We ran r2SCAN on Ge3SnHf2O9 (P4/mmm) (at 1.5 GPa) and found that its calculated band gap is 1.78 eV.

We ran optB86b-vdW on Hg2AuAg3O8 (P-1) and found that its calculated band gap is 0.75 eV.

We ran HSE06 on Sc2SbSe (R-3m) (in the Sc2SbTe lattice) and found that its calculated band gap is 0.00 eV.

We ran HSE06@PBE on W4S3Se5 (Pm) (-1.6% biaxial strain in the (001) plane) and found that its calculated band gap is 1.42 eV.

When NiErAs (F-43m) is calculated with HSEsol (remark: doubtful), the calculated band gap is 0.58 eV.

When MoP2 (P6/mmm) is calculated with HSE06, the calculated band gap is 0.00 eV. Experiment gives MoP2 (orthorhombic Cmc21) a band gap of 0 eV (metallic, no gap).

We ran r2SCAN on In3PtPd2Ti3 (P-62m) and found that its calculated band gap is 0.00 eV.

When CuAuK2Se2 (C2/m) is calculated with HSE06, the calculated band gap is 2.33 eV.

When C20H13Br2P (P-1) is calculated with LDA, the calculated band gap is 2.90 eV.

We ran HSE06 on Ti6TaZr (Amm2) and found that its calculated band gap is 0.00 eV.

When Ta3Mo5 (Imm2) (+2% biaxial strain in the (100) plane, other dimensions held) is calculated with OFR2, the calculated band gap is 0.00 eV.

When GaPtV (Cmcm) is calculated with r2SCAN, the calculated band gap is 0.00 eV.

We ran HSE06 on SnHg5Ca5Li (Imm2) (in the LiCa5Zn5Sn lattice) and found that its calculated band gap is 0.00 eV.

When Rb2Si2Se5 (C2/c) (biaxial ε_∥ = -1.2%, (001) plane) is calculated with GW (G₀W₀@PBEsol), the calculated band gap is 3.83 eV.

We ran PBEsol on In3SrBa2Ge3H3 (R3) (in the Ba2SrIn3Sn3H3 lattice) and found that its calculated band gap is 0.20 eV.

When SnRh6Hf (P4/mmm) is calculated with mBEEF, the calculated band gap is 0.00 eV.

When Ag2PbC2O6 (P-3) is calculated with rev-vdW-DF2, the calculated band gap is 2.74 eV.

We ran HSE06 on PdSc2Sb3 (P-4m2) (biaxial ε_∥ = -1.5%, (001) plane) and found that its calculated band gap is 0.00 eV.

When ReSTe (F-43m) (+3% biaxial strain in the (111) plane, other dimensions held) is calculated with revM06 (remark: doubtful: the step to a band edge, which was taken from another method's bands, may not hold here), the calculated band gap is 1.49 eV.

We ran HSE12 on U3Si (I4/mcm) and found that its calculated band gap is 0.00 eV. As measured, it has a band gap of 0 eV (metallic, no gap).

When Hg2MgS3 (Cc) is calculated with HSE06, the calculated band gap is 1.64 eV.

We ran M11 on B1 MgTe (uniaxial strain ∥ [001]: +0.5%) and found that its calculated band gap is 5.86 eV. Experiment gives unstrained MgTe (phase not stated) a band gap of 3.49 eV.

We ran HSE12s on Ca8Te3SeCl8 (C2/m) and found that its calculated band gap is 2.44 eV.

We ran r2SCAN on RuFeCa3S8 (R3m) and found that its calculated band gap is 0.00 eV.